BaSrHf2O6 in P4/mmm, No. 123 (+1.5% biaxial strain in the (001) plane) was studied in PBEsol, where its lattice constant a equals 4.183 Å, its lattice constant c equals 8.189 Å, its density equals 7.858 g/cm³, its mean distance to the nearest neighbour equals 2.236 Å, its shortest distance from Ba to its first shell of neighbours equals 2.958 Å and its longest distance from Ba to its first shell of neighbours equals 2.958 Å. Within PBE+D3(BJ), RbCd2AsS in I-4m2, No. 119 (remark: doubtful: it includes the strain energy of another functional's geometry) is found to have an energy of formation of -0.44 eV per atom. Within PBEsol, Zn4S3Se in P3m1, No. 156 (+1.5% biaxial strain in the (11-20) plane, other dimensions held) is found to have an energy relative to the unstrained cell of 4.458 meV/atom and a mean in-plane stress, positive in tension of 2.494 GPa. Within SevenNet-l3i5+D3(BJ) (machine-learned potential), Na2Sr2CS in P-6, No. 174 (remark: without LO-TO splitting) is found to have a top optical phonon of 383 cm⁻¹. Zr2CN in R-3m, No. 166 was studied in revTPSS (remark: doubtful: it includes the strain energy of another functional's geometry), where its energy of formation equals -1.50 eV per atom. Within PBEsol, RbKNb2O6 in P4/mmm, No. 123 (remark: without LO-TO splitting) is found to have a top optical phonon of 823 cm⁻¹. Within EAM (force field), AgNi in P4/mmm (+1.2% uniaxial strain along [001]) is found to have an energy relative to the unstrained cell of 0.333 meV/atom and a uniaxial stress, positive in tension of 0.637 GPa. CoCuAl5 in Cm, No. 8 (+0.5% biaxial strain in the (010) plane) was studied in PET-OMat-S (machine-learned potential), where its volume equals 14.4 Å³ per atom. Within LAK, ScInSiGeO7 in C2, No. 5 (C2 order with 100% unlike pairs) (remark: doubtful: it includes the strain energy of another functional's geometry) is found to have an energy of formation of -2.74 eV per atom. Fe5B2P in I4/mcm, No. 140 (+4.5% biaxial strain in the (001) plane) was studied in PET-OMat-S (machine-learned potential), where its energy relative to the unstrained cell equals 33.27 meV/atom and its mean in-plane stress, positive in tension equals 12.14 GPa. Within PBE, In2GaAlO6 in R3 is found to have a mean electron mass of 0.22 electron masses. Within SevenNet-0 (machine-learned potential), Pd2NiZn in Pmm2, No. 25 is found to have an energy of formation of -0.23 eV per atom. strontium aluminum niobate (Sr2AlNbO6) in P4/mmm, No. 123 was studied in PBE (remark: without LO-TO splitting), where its top optical phonon equals 726 cm⁻¹. 24R-SiC in R3m was studied in vdW-DF-C09, where its volume equals 10.6 Å³ per atom. As measured, it has a volume of 10.37 Å³/atom (24-layer polytype, diffraction). Within PBEsol, yttrium trialuminide (YAl3) in Fm-3m, No. 225 (remark: without LO-TO splitting) is found to have a top optical phonon of 256 cm⁻¹. SnSi7 in P3m1, No. 156 (+2% biaxial strain in the (0001) plane, other dimensions held) was studied in PET-MAD-S 1.6 (machine-learned potential), where its energy relative to the unstrained cell equals 10.31 meV/atom and its mean in-plane stress, positive in tension equals 3.607 GPa. Ga2AlPAs2 in P3m1 (-1.5% biaxial strain in the (11-20) plane) was studied in AM05, where its calculated band gap equals 1.06 eV. BaTi2O5 in C2/m (+3% biaxial strain in the (001) plane) was studied in r2SCAN, where its hole mass (harmonic mean over directions) equals 2.686 m_e. PdNiGe in P4/nmm, No. 129 (+3% biaxial strain in the (001) plane) was studied in MACE-MPA-0 (machine-learned potential), where its volume equals 14.4 Å³ per atom. Within r2SCAN, tritin tetranitride (Sn3N4) in P31c, No. 159 is found to have a density of 5.774 g/cm³, a mean distance to the nearest neighbour of 2.031 Å, a lattice constant a of 9.116 Å, a lattice constant c of 6.589 Å and a mean distance from the Sn site to its 4 nearest neighbours of 2.042 Å. As measured, Sn3N4 (γ, spinel, Fd-3m) has a density of 7.42 g/cm³. Within PBEsol, Ni3Ag3Sn2 in Pm, No. 6 (+1.6% uniaxial strain along [100]) is found to have a volume of 15.5 Å³ per atom. HfSiC2 in P3m1 was studied in PBE, where its lowest optical phonon at the zone centre (negative if imaginary) equals 31.85 cm⁻¹. Within PBEsol, B2 RuZr in Pm-3m (on the lattice of CuZr) is found to have a bulk modulus of 205 GPa. Within PET-OMat-S (machine-learned potential), A15 Nb3Al in Pm-3n (+1% uniaxial strain along [110], other dimensions held) is found to have an energy relative to the unstrained cell of 1.038 meV/atom and a uniaxial stress, positive in tension of 1.782 GPa. TiWNi4 in C2/m, No. 12 (-1% biaxial strain in the (010) plane) was studied in MACE-MPA-0 (machine-learned potential), where its energy relative to the unstrained cell equals 1.962 meV/atom and its mean in-plane stress, positive in tension equals -2.506 GPa. Within MACE-MPA-0 (machine-learned potential), CaSnZr2O6 in Pmm2, No. 25 (remark: doubtful: it relaxed to a cell whose proportions differ from the given one's by over 8%) is found to have a lowest optical phonon at the zone centre (negative if imaginary) of 66.12 cm⁻¹. Within rev-vdW-DF2, AlB2-type hafnium diboride is found to have a lowest optical phonon at the zone centre (negative if imaginary) of 441.5 cm⁻¹. Within PBE+D3(BJ), Pt3Se4S2 in R3, No. 146 (-2% biaxial strain in the (0001) plane) is found to have a strain normal to the (0001) plane of 3.415 %. Within PBEsol, YAlN2 in R-3m, No. 166 is found to have an energy of formation of -1.42 eV per atom. InGaSbAs in R3m, No. 160 was studied in PBE, where its energy of formation equals -0.13 eV per atom. rutile tin(IV) oxide in P42/mnm, No. 136 (+2.4% biaxial strain in the (110) plane, other dimensions held) was studied in r2SCAN+D3(BJ), where its energy relative to the unstrained cell equals 23.68 meV/atom and its mean in-plane stress, positive in tension equals 12.37 GPa. Within MS2, cubic perovskite yttrium monoaluminate is found to have an energy of formation of -3.46 eV per atom. In experiments on YAlO3 (perovskite, Pnma), the formation enthalpy is -1813.4 kJ/mol (298 K).